Crystal, System, Method, Mean atomic volume [Å³/atom], measured
CuAu-type GaInAs2, (001) plane strained biaxially by +1%, r²SCAN, 25.8, -
rhombohedral BaTiO3, -, GGA-PBEsol, 12.8, volume 12.83 Å³/atom (diffraction)